Calculated properties

Q: What does OFR2 give for ZnTlAs3O6 (space group R3, rhombohedral)?
A: The mean atomic volume is 17.2 Å3/atom.

Measurements on Zn2GeO4 (R-3) find a volume of 13.41 Å³/atom (diffraction).
Task: estimate the r²SCAN result for zinc germanate (space group Cmmm, orthorhombic).
Answer: mean atomic volume 10.4 Å3/atom